Simulation summary

At the GAM level, Mg3CdPbSeTe4 (space group Cm) shows a compression modulus of 29 GPa. At the WC level, InScZnO₄ (space group R3m) (+1% (0001) biaxial strain) shows a m_h* (harmonic average over directions) of 0.695 m₀, an E(ε) − E(0) of 2.379 meV/atom and a ⟨σ_∥⟩ (tension positive) of 3.003 GPa. According to PET-OMat-S (machine-learned potential), Ti₃VRh₄ (space group I4/mmm) has a mean atomic volume of 15 Å³/atom. At the HISS level, Rh₂Pt₇ (space group P-31m) shows a mean atomic volume of 15 Å³/atom. According to TASK, HfZrTaSe6 (space group R3) has a density of states within about 0.2 eV of the Fermi energy of 0.391 states/eV per atom. At the r²SCAN level, Ca3Re2O7 (space group I4/mmm) shows a density of states within about 0.4 eV of the Fermi energy of 0.360 states/eV per atom. According to PBEsol, Mg₃Nb₆O₁₁ (space group P-3m1) (+0.75% (10-10) biaxial strain) has a mean atomic volume of 12 Å³/atom. When unstrained Mg3Nb6O11 (P-3m1) is measured, the volume is 11.80 Å³/atom (diffraction). At the r²SCAN level, chalcopyrite AgAlSe₂ (space group I-42d) shows a theoretical smallest valence-to-conduction band gap at the same k-point of 1.776 eV. Measurements on it find a band gap of 2.55 eV. According to PBEsol+DMFT, V₇Ga₂O₆ (space group C2/m) has a largest screened d-shell local moment in the paramagnetic phase of 0.550 Bohr magnetons, an instantaneous d-shell moment (maximum over sites) of 1.883 Bohr magnetons and a mass enhancement factor of 1.658. At the PBEsol level, BeHg₂SSe₂ (space group Imm2) shows a mean atomic volume of 23 Å³/atom. At the WC level, cubic BaTiO₃ shows a Poisson's ratio ν_H in the Hill approximation of 0.228, a longitudinal wave speed c_L in a polycrystal of 7.317 km s⁻¹, a v_t (polycrystal) of 4.343 km s⁻¹ and a Debye temperature (elastic) of 614.9 K. When BaTiO3 (P4mm) is measured, the Poisson's ratio is 0.3 (ceramic, approximate value), the longitudinal speed of sound is 5.65 km/s (293 K, sample density 5.5 g/cm3) and the transverse speed of sound is 3.16 km/s (ceramic, poled, 90° cut to poling axis). At the PET-MAD-S 1.6 (machine-learned potential) level, In₃S₄ (space group Cmmm) (-1% strain applied along the [010] axis) shows a mean atomic volume of 23 Å³/atom. As measured, unstrained In3S4 (Fd-3m) has a volume of 22.02 Å³/atom (diffraction).